Calculated properties

r²SCAN gives Au2AgGa (P4/mmm) an average volume per atom of 17.1 Å³/atom. r²SCAN predicts that BaCaPd8B2 (P6/mmm) has an average volume per atom of 16.6 Å³/atom. r²SCAN+rVV10 predicts that Rb3ScS3 (C2/m) has an average volume per atom of 33.4 Å³/atom. r²SCAN predicts that MnFeGa (I4mm) has an average volume per atom of 13.3 Å³/atom. r²SCAN gives Ti2NbAuN (P4/mmm) an average volume per atom of 14.4 Å³/atom. r²SCAN+rVV10 gives KNaZnTe2 (C2/c) an average volume per atom of 33.4 Å³/atom. r²SCAN gives trinickel silicide (Pmmn) an average volume per atom of 10.4 Å³/atom. r²SCAN+rVV10 predicts that Ag5Au2Te4 (C2/m) has an average volume per atom of 25.8 Å³/atom. r²SCAN gives rhombohedral LZP an average volume per atom of 13.8 Å³/atom. Experimentally, LiZr2(PO4)3 (P21/c) has a volume of 13.55 Å³/atom (diffraction). r²SCAN gives Co4Ir5 (I4/mmm) an average volume per atom of 13.0 Å³/atom. r²SCAN gives Ti3Cu4Si6 (I4/mmm) an average volume per atom of 13.4 Å³/atom. r²SCAN+rVV10 predicts that PuCl2F2 (Cmmm) has an average volume per atom of 21.5 Å³/atom.